{"formula": "trigonal PNO", "sg": "P3_2", "xc": "hybrid DFT (HSE06)", "remark": "doubtful: it includes the strain energy of another functional's geometry", "formation energy [eV per atom]": -1.18, "lab value": "PNO (alloy, I-42d): formation enthalpy = -371.7 kJ/mol (298 K, high-temperature solution calorimetry in sodium molybdate melt)"}
{"formula": "Ti2PtNiGe2", "sg": "R3m", "case": "-2% uniaxial strain along [0001]", "xc": "DFT (PBEsol)", "calculated band gap [eV]": 0.84}
{"formula": "monoclinic Ga2GeTe4", "sg": "C2/m", "xc": "DFT (PBEsol)", "lowest optical phonon at the zone centre (negative if imaginary) [cm⁻¹]": 18.06}
{"formula": "tetragonal Au2PdIn", "sg": "I-4m2", "xc": "DFT (r2SCAN)", "remark": "doubtful", "mean Fermi velocity [10⁵ m/s]": 9.362}
{"formula": "trigonal W2TiCuAl8", "sg": "P312", "xc": "EAM (force field)", "remark": "doubtful: it relaxed to a cell whose proportions differ from the given one's by over 8%; without LO-TO splitting", "highest zone-center phonon [cm⁻¹]": 288}
{"formula": "orthorhombic PtSi2", "sg": "Cmce", "xc": "PET-OMat-S (machine-learned potential)", "formation energy [eV per atom]": -0.37}
{"formula": "rhombohedral AgNCO", "sg": "R-3", "case": "at 4 GPa", "xc": "DFT (r2SCAN)", "static dielectric constant": 6.2}
{"formula": "cubic Sc2ZnAl", "sg": "Fm-3m", "xc": "rVV10", "volume [Å³ per atom]": 19.1}
{"formula": "2H-BaNiO3", "sg": "P63/mmc", "case": "-2% uniaxial strain along [0001]", "xc": "HISS+SOC", "volume [Å³ per atom]": 12.8, "lab value": "unstrained BaNiO3 (P63/mmc): volume = 13.20 Å³/atom (diffraction)"}
{"formula": "rhombohedral V6C3N", "sg": "R3", "xc": "DFT (PBEsol)", "lowest optical phonon at the zone centre (negative if imaginary) [cm⁻¹]": 172.9, "resistivity from phonons at 300 K (in the basal plane) [μΩ cm]": 89.48, "resistivity from phonons at 300 K (along c) [μΩ cm]": 39.90, "electron-phonon coupling constant λ": 0.746, "electrons' mean free path at 300 K [nm]": 1.989}
{"formula": "rhombohedral Se4O9", "sg": "R-3", "xc": "rVV10", "shear modulus (Hill average) [GPa]": 18.48, "Young's modulus (Hill average) [GPa]": 47.79, "elastic constant C11 [GPa]": 95.97, "elastic constant C12 [GPa]": 27.69, "elastic constant C13 [GPa]": 15.28, "elastic constant C33 [GPa]": 54.55}
{"formula": "monoclinic Ag4InSn3Sb4", "sg": "Pm", "xc": "DFT (PBEsol)", "remark": "doubtful: the k-mesh, or the interpolation on it, may be too coarse", "density of states within about 0.4 eV of the Fermi level [states/eV per atom]": 0.417, "highest zone-centre vibration of the computed cell [cm⁻¹]": 159.4}